Calculated properties

| formula | symmetry | measured | theory | calculated band gap [eV] |
|---|---|---|---|---|
| SrNb2O6 | Pbcn | SrNb2O6 (P21/c): band gap 4.18 eV (powder, UV-vis diffuse reflectance absorption edge) | DFT-HSE06 | 5.37 |